Calculated properties

1. c-BN, under biaxial strain of -3% in the (001) plane: PBEsol bulk modulus 456 GPa [measured: unstrained BN (cubic, F-43m): bulk modulus = 400 GPa]
2. CsCl-type RhMg: LDA bulk modulus 141 GPa
3. hexagonal AlAg (space group #194): EAM (force field) (remark: doubtful: it relaxed to a cell whose proportions differ from the given one's by over 8%) bulk modulus 106 GPa
4. AlB2-type MgB₂: PBEsol bulk modulus 153 GPa [measured: bulk modulus = 151 GPa (X-ray powder diffraction in diamond anvil cell)]
5. villiaumite (NaF): PBE bulk modulus 45 GPa [measured: bulk modulus = 48.53 GPa (rock salt, 295 K, adiabatic, from single-crystal constants, ultrasonic pulse)]
6. hexagonal CuAl (space group #194): PBEsol bulk modulus 123 GPa
7. vacancy-ordered double perovskite PtCs₂Cl₆: PBEsol bulk modulus 12 GPa
8. tetragonal ordered Ta₀.₅Nb₀.₅B (space group #123): PET-OMAD-S (machine-learned potential) bulk modulus 234 GPa
9. rock-salt SnTe (space group #225): PET-OMAD-S (machine-learned potential) bulk modulus 44 GPa [measured: bulk modulus = 42 GPa (rock-salt)]
10. hexagonal ordered MoAs₀.₅P₀.₅ (space group #187): PBEsol bulk modulus 219 GPa
11. tetragonal Cu₂CoAl (space group #99): EAM (force field) (remark: doubtful: it relaxed to a cell whose proportions differ from the given one's by over 8%) bulk modulus 106 GPa
12. tetragonal HfSiC₂ (space group #115): PW91 bulk modulus 167 GPa
13. tetragonal RuTaN (space group #129): PBEsol bulk modulus 321 GPa
14. rhombohedral MgCN₂ (space group #166), under biaxial strain of +2.4% in the (0001) plane: PBEsol bulk modulus 88 GPa
15. L10 ZnPt: PBEsol bulk modulus 204 GPa
16. tetragonal TaTiC₂ (space group #123): PBEsol bulk modulus 309 GPa
17. LaOs2Si2 (space group I4/mmm): PET-OMAD-S (machine-learned potential) bulk modulus 138 GPa
18. TaPt2Al (space group P4/mmm): MACE-MPA-0 (machine-learned potential) bulk modulus 229 GPa
19. cubic ordered MgAgSb₀.₇₅As₀.₂₅ (space group #215): PBEsol bulk modulus 69 GPa
20. hexagonal diamond Si (space group P63/mmc): PBEsol bulk modulus 94 GPa [measured: Si (Fd-3m): bulk modulus = 99 GPa (experimental reference value)]
21. Ti6AlInC2 (space group Fm-3m): PET-MAD-S 1.6 (machine-learned potential) bulk modulus 149 GPa
22. TaWMoP3 (space group P-6): PET-OMAD-S (machine-learned potential) bulk modulus 218 GPa
23. TaNbN2 (space group P-6m2): PBEsol bulk modulus 350 GPa
24. BeTe (space group F-43m), at 6 GPa: PET-OMAD-S (machine-learned potential) bulk modulus 82 GPa [measured: BeTe (F-43m) at ambient pressure: bulk modulus = 66.8 GPa]
25. InGa2Sb3 (space group I-4m2): PBEsol bulk modulus 48 GPa
26. MoVC (space group P3m1), on the lattice of TaVC: PBEsol bulk modulus 183 GPa
27. Cu3Au-type Rh₃Hf: PET-OMAD-S (machine-learned potential) bulk modulus 222 GPa
28. trigonal Sn₂CuAg (space group #164): MACE-MPA-0 (machine-learned potential) bulk modulus 57 GPa
29. B2 RuAl (space group Pm-3m): PBEsol bulk modulus 221 GPa [measured: bulk modulus = 208 GPa]
30. HfZrCN (space group P4/mmm): PBEsol bulk modulus 261 GPa
31. tetragonal W₂Mo (space group #139): PBEsol bulk modulus 312 GPa
32. zinc-blende SnC (space group #216): PBEsol bulk modulus 135 GPa